Simulation summary

With DFT (PBE), we obtain for Al<sub>3</sub>Be<sub>2</sub>Cu<sub>3</sub>Ta<sub>4</sub> (Amm2, orthorhombic) an energy of formation of -0.2 eV per atom.
Calculations on RhGdO<sub>3</sub> (Cmcm, orthorhombic) with r2SCAN meta-GGA yield an energy of formation of -2.4 eV per atom.
Calculations on TiCr<sub>2</sub>BeO<sub>6</sub> (R3, rhombohedral) with r²SCAN+U yield an energy of formation of -2.7 eV per atom.
With r²SCAN+U, we obtain for TiNa<sub>3</sub>F<sub>6</sub> (P2<sub>1</sub>/c, monoclinic) an energy of formation of -3.3 eV per atom.
Calculations on Mn<sub>2</sub>YKO<sub>6</sub> (Cmmm, orthorhombic) with r2SCAN meta-GGA yield an energy of formation of -2.5 eV per atom.
Calculations on Cu<sub>3</sub>Zr<sub>2</sub>Hf<sub>2</sub> (P6/mmm, hexagonal) with r2SCAN meta-GGA yield an energy of formation of -0.1 eV per atom.
With HSEsol, we obtain for Au<sub>3</sub>Cs<sub>3</sub>Sb<sub>2</sub> (R-3m, rhombohedral) an energy of formation of -0.5 eV per atom.
Calculations on antimony sesquioxide (Fd-3m, cubic) with r2SCAN meta-GGA yield an energy of formation of -1.4 eV per atom. As measured, Sb2O3 (Fd-3m) has a formation enthalpy of -1400 kJ/mol for Sb4O6 (senarmontite, 298 K).
With r²SCAN+U, we obtain for CoMnF6 (P21/c) an energy of formation of -2.5 eV per atom.
With r²SCAN+rVV10, we obtain for K3ScCl6 (P21/c) an energy of formation of -2.4 eV per atom.
With r²SCAN+U, we obtain for FeRuCl6 (P312) an energy of formation of -0.9 eV per atom.
Calculations on BaMg2Rh4Ge2 (P4/mmm) with r2SCAN meta-GGA yield an energy of formation of -0.6 eV per atom.
With r²SCAN+rVV10, we obtain for Li(NH3)Cl (Cmc21) an energy of formation of -1.0 eV per atom. Measurements on Li(NH3)Cl (phase not stated) find a formation enthalpy of -121.1 kcal/mol (single crystal).
With r2SCAN meta-GGA, we obtain for ZrCuB (Pmmm) an energy of formation of -0.6 eV per atom.
With r2SCAN meta-GGA, we obtain for CrB-type YbSi (Cmcm) an energy of formation of -0.7 eV per atom. As measured, it has a formation enthalpy of -102.2 kJ/mol, or -0.5296 eV/atom (298 K, Knudsen effusion mass spectrometry and weight loss).
Calculations on AlFeSrO<sub>4</sub> (P6<sub>3</sub>, hexagonal) with r²SCAN+U yield an energy of formation of -2.7 eV per atom.
With r²SCAN+rVV10, we obtain for NaCdAuO2 (I4mm) an energy of formation of -1.0 eV per atom.
Calculations on Au<sub>2</sub>Hf<sub>3</sub> (P4<sub>2</sub>/mnm, tetragonal) with DFT (PBE) yield an energy of formation of -0.4 eV per atom.
With HSE06+D3, we obtain for Rb<sub>2</sub>GeBr<sub>6</sub> (Fm-3m, cubic) an energy of formation of -1.2 eV per atom.
With DFT (PBE), we obtain for TiCu<sub>2</sub>K<sub>2</sub>S<sub>4</sub> (P4<sub>2</sub>/mcm, tetragonal) an energy of formation of -1.1 eV per atom.
With r²SCAN+rVV10, we obtain for cadmium metavanadate (Cm, monoclinic) an energy of formation of -2.3 eV per atom.
With r2SCAN meta-GGA, we obtain for laihunite (Fe<sub>3</sub>Si<sub>2</sub>O<sub>8</sub>) an energy of formation of -2.2 eV per atom.
With r2SCAN meta-GGA, we obtain for ZrCu<sub>2</sub>F<sub>10</sub> (P-6m2, hexagonal) an energy of formation of -2.5 eV per atom.
Calculations on K<sub>2</sub>CS<sub>3</sub> (C2/m, monoclinic) with r2SCAN meta-GGA yield an energy of formation of -0.7 eV per atom.
Calculations on Ni<sub>2</sub>Ba<sub>15</sub>P<sub>2</sub> (Immm, orthorhombic) with r2SCAN meta-GGA yield an energy of formation of -0.2 eV per atom.
Calculations on NaK<sub>3</sub>At<sub>4</sub> (Pm-3m, cubic) with r2SCAN meta-GGA yield an energy of formation of -1.4 eV per atom.
With r2SCAN meta-GGA, we obtain for Cu<sub>2</sub>Ni<sub>3</sub>LaAs<sub>3</sub> (Cmcm, orthorhombic) an energy of formation of -0.5 eV per atom.
Calculations on Cu<sub>3</sub>TlS<sub>2</sub> (R-3m, rhombohedral) with HSE06 hybrid DFT yield an energy of formation of -0.3 eV per atom. Experiment gives Cu3TlS2 (C2/m) a formation enthalpy of -159.2 kJ/mol (298 K, EMF).
With r²SCAN+rVV10, we obtain for PbAgBr<sub>3</sub> (R-3, rhombohedral) an energy of formation of -0.8 eV per atom.
With r²SCAN+rVV10, we obtain for silicon diphosphide (Pnma, orthorhombic) an energy of formation of -0.1 eV per atom.
With r2SCAN meta-GGA, we obtain for Cr<sub>3</sub>KSeS<sub>4</sub> (C2/m, monoclinic) an energy of formation of -1.1 eV per atom.
With r2SCAN meta-GGA, we obtain for SnGaLiF<sub>6</sub> (R3, rhombohedral) an energy of formation of -2.8 eV per atom.